First-principles data

AlGa5As4Sb2 (P3m1, trigonal), +2.4% (0001) biaxial strain / PET-OMat-S (machine-learned potential) / volume: 26.8 Å³/atom
ScAsS4 (I-4, tetragonal) / SCAN+rVV10 / direction-averaged hole mass mh (harmonic mean): 1.472 m_0
Al3Cu6Eu2Ba (C2/m, monoclinic) / HSE06 / electronic DOS in a window of about ±0.4 eV centered on the Fermi energy: 0.421 states/eV per atom / spin polarization P close to the Fermi level: 1.07 % / largest atomic spin magnetic moment: 6.961 μ_B
Bi2AsS (R-3m, rhombohedral) / AM05 / electronic DOS in a window of about ±0.2 eV centered on the Fermi energy: 0.504 states/eV per atom / mean carrier speed at the Fermi energy: 8.267 10⁵ m/s
ZrSeTe (I212121), -0.5% uniaxial strain along [010] / r²SCAN / volume: 37.9 Å³/atom
TiVAs (P-62m) / MACE-MPA-0 (machine-learned potential) / lowest zone-center optical phonon frequency (negative if imaginary): 121.8 cm⁻¹
Al5RhZr (P4/mmm, tetragonal), (100) plane strained biaxially by -2.4%, remaining dimensions unchanged / AM05 / electronic DOS in a window of about ±0.2 eV centered on the Fermi energy: 0.316 states/eV per atom
AlGaNSb (Pm, monoclinic) / HSE06 / calculated energy band gap: 0.00 eV
pre-perovskite PbTiO3 (I4/m), at 15 GPa / HSE06 / calculated lowest direct band-gap energy E_dir: 2.780 eV
ordered Hf0.5Ti0.5Zr2Ga2 (P4/m, tetragonal) / r²SCAN / calculated energy band gap: 0.00 eV
GeH4 (P2_12_12_1, orthorhombic) / rev-vdW-DF2 / lattice parameter along the a axis: 4.526 Å / b lattice parameter: 7.337 Å / cell parameter along the c axis: 8.113 Å / calculated density: 1.890 g/cc / ⟨dNN⟩: 1.535 Å / minimum pair distance r_min around Ge sites: 1.534 Å; vs lab value: a = 4.539 Å (5 K, neutron powder diffraction, on the paper's own axes)
ordered BiSe0.2S0.8 (Immm, orthorhombic) / PBEsol (remark: without LO-TO splitting) / ω_max(Γ): 218 cm⁻¹